Simulation summary

the Hubbard-I limit (on PBEsol, with multiplets scaled to measurement) run on NaEuO2 (space group I41/amd) finished: valence-band-to-4f charge-transfer energy = 3.18 eV, valency of the lanthanide ion within Hubbard-I = 3
the Hubbard-I limit (on PBEsol, with multiplets scaled to measurement) run on A-type Eu2O3 (space group No. 164) finished: valence-band-to-4f charge-transfer energy = 3.3 eV, valency of the lanthanide ion within Hubbard-I = 3
the Hubbard-I limit (on PBEsol, with multiplets scaled to measurement) run on Ba2EuSbO6 (space group No. 87) finished: valence-band-to-4f charge-transfer energy = 3.3 eV, valency of the lanthanide ion within Hubbard-I = 3
the Hubbard-I limit (on PBEsol, with multiplets scaled to measurement) run on xenotime YbPO4 finished: valence-band-to-4f charge-transfer energy = 4.1 eV, valency of the lanthanide ion within Hubbard-I = 3
the Hubbard-I limit (on PBEsol, with multiplets scaled to measurement) run on Yb3O4Br (space group No. 63) finished: valence-band-to-4f charge-transfer energy = 3.9 eV, valency of the lanthanide ion within Hubbard-I = 3